Calculated properties

## Ga2Si2O7 [C2/m]
GGA-PBEsol results
hole conductivity effective mass (directional harmonic mean): 1.540 m_e
Hill shear modulus: 60.83 GPa
Young's modulus E in the Hill approximation: 164.4 GPa
Poisson's ratio νH in the Hill approximation: 0.351
longitudinal wave velocity of the polycrystalline aggregate: 7.704 km/s

## CaInVF6 [P312]
HSE results
remark: doubtful
calculated largest energy gap near the Fermi level: 3.206 eV

## tungsten mononitride [Cmcm]
GGA-PBEsol results
electronic density of states near the Fermi level (within about 0.4 eV): 0.327 states/eV per atom

## Rh2ZnGe [P4/mmm]
GGA-PBEsol results
electronic density of states near the Fermi level (within about 0.2 eV): 0.376 states/eV per atom
mean carrier speed at the Fermi energy: 4.518 10⁵ m/s
Hill shear modulus: 56.64 GPa
Young's modulus E in the Hill approximation: 155.6 GPa
C11: 276.4 GPa
C12: 181.4 GPa

## Ir2Pt6GeSi7 [Pm], point defect Va_Si[0] (site 2 of 7), 32-atom supercell, referenced to the pure elements
r²SCAN results
formation energy E_f: 1.79 eV

## NaLiBe2As2 [P-3m1], (11-20)-oriented surface, film 5.7 angstroms in thickness
TPSS results
VBM depth below vacuum: 4.61 eV

## AgCuCdSiS4 [I-4], point defect Tl_Cd, 1 out of 4
MACE-MPA-0+D3(BJ) (machine-learned potential) results
energy of substitution: 1.03 eV

## Ru2Ni5Ge2Si2 [P3m1], Al substituting for Ni (next to 1 Ge, 3 Ni, 6 Ru and 4 Si), 1 in 15
r²SCAN results
unit-cell edge length a: 3.952 Å
lattice constant c: 10.18 Å
average nearest-neighbor distance at the 14-coordinate dopant site: 2.671 Å
per-atom volume change ΔV/V0: 1.197 %

## ordered CdS0.75Te0.25 [P-4m2], point defect Va_Cd[0] (next to 2 S and 2 Te), 32-atom supercell
r²SCAN results
remark: doubtful: the moment doesn't fit the electron count, so bands are partly filled on this k-mesh
calculated largest energy gap near the Fermi level: 1.014 eV
calculated gap between the highest occupied and lowest unoccupied levels: 0.000 eV

## SrCa4Ag2 [P21/m]
PET-OMat-S (machine-learned potential) results
average volume per atom: 34.7 A^3/atom

## Ta3MoGa2C2 [P3m1], (11-20)-oriented surface, film 6.2 angstroms in thickness
HSE results
vacuum work function: 3.80 eV

## Ba2AuCu [Amm2], (010)-oriented surface, film 11.3 angstroms in thickness
r²SCAN results
vacuum work function: 2.77 eV

## In2AlF6 [C2/m], (010)-oriented surface, film 7.2 angstroms in thickness
SG4 results
electronic density of states near the Fermi level (within about 0.2 eV): 0.059 states/eV per atom

## GdCuGa3 [I4mm], (100)-oriented surface, film 4.1 angstroms in thickness
HSE12 results
DOS spin polarization near EF: -21.75 %
highest spin magnetic moment among all atomic sites: 7.152 μB

## In3Ga5TeSe7 [P3m1], Al substituting for Ga (site 3 of 5), 1 in 15
r²SCANh results
remark: doubtful
calculated largest energy gap near the Fermi level: 0.558 eV

## LaYAgCu [F-43m], (110)-oriented surface, film 12.7 angstroms in thickness
GGA-PBEsol results
electronic density of states near the Fermi level (within about 0.2 eV): 0.958 states/eV per atom

## Sc3NiZn2 [P2/m]
HISS results
calculated bandgap: 0.00 eV

## MgCdHg4S6 [Cm]
r²SCAN results
hole conductivity effective mass (directional harmonic mean): 0.276 m_e
Hill shear modulus: 15.94 GPa
Young's modulus E in the Hill approximation: 43.86 GPa
alloy formation enthalpy from the Cmc21 parent compounds CdHg2S3 and MgHg2S3: 1.084 meV/atom
Poisson's ratio νH in the Hill approximation: 0.376
longitudinal wave velocity of the polycrystalline aggregate: 3.605 km/s

## Zr5Zn [P4/mmm]
GGA-PBEsol results
calculated bandgap: 0.00 eV

## MgRuIrGe [F-43m], (110)-oriented surface, film 6.4 angstroms in thickness
r²SCAN results
E_surf: 1.77 J/m2

## NbMo3S4Se4 [Pmm2], point defect Te_Se (next to 3 Mo), 1 out of 8
r²SCAN+D3(BJ) results
electronic density of states near the Fermi level (within about 0.4 eV): 0.317 states/eV per atom

## Hg2TeBr3 [P21/c], point defect In_Hg (4-fold site), 6.25% In-doped
mBEEF results
net μ_spin per cell: 1 μB
highest spin magnetic moment among all atomic sites: 0.329 μB

## Co2TeO3Cl2 [P21/m]
r²SCAN+rVV10 results
unit-cell edge length a: 5.058 Å
lattice parameter b: 6.660 Å
lattice constant c: 8.050 Å
density: 4.644 g/cm3
average nearest-neighbor distance: 2.047 Å
conventional unit cell angle β: 106.1 deg
experiment: a = 5.047, b = 6.633, c = 8.345 Å (single crystal, single-crystal diffraction, on the paper's own axes)

## ScCuSe2 [C2/m]
GGA-PBEsol results
E_form: -1.13 eV/atom

## ordered MoS1.75Se0.25 [P3m1], point defect Va_Mo[0] (site 4 of 4), 36-atom supercell
LDA results
net μ_spin per cell: 0.000 μB
highest spin magnetic moment among all atomic sites: 0.000 μB

## Sc3O [R-3c], (10-10)-oriented surface, film 6.4 angstroms in thickness
HSE results
remark: doubtful: it includes the strain energy of another functional's geometry
E_surf: 1.17 J/m2

## Fe2Al [I4/mmm]
GGA-PBEsol results
remark: doubtful: it relaxed to a cell whose proportions differ from the given one's by over 8%
longitudinal wave velocity of the polycrystalline aggregate: 6.053 km/s
transverse sound velocity vt of the polycrystalline aggregate: 3.416 km/s
elastic-constant Debye temperature TD: 499.9 K

## Co8P8Te5Se3 [P1]
r²SCAN+rVV10 results
average volume per atom: 15.9 A^3/atom

## LiAgSO4 [I-4], (100)-oriented surface, film 12.7 angstroms in thickness
HSE results
E_surf: 0.28 J/m2

## InGa3Al2N6 [P31m], (10-10)-oriented surface, film 9.6 angstroms in thickness
N12-SX results
calculated direct band gap: 3.307 eV

## CsBiN [C2/m]
PET-OMat-S (machine-learned potential) results
remark: doubtful: it relaxed to a cell whose proportions differ from the given one's by over 8%
E_form: -0.28 eV/atom

## TiMo2 [I4/mmm], (110)-oriented surface, film 11.0 angstroms in thickness
HSE results
electronic density of states near the Fermi level (within about 0.2 eV): 0.664 states/eV per atom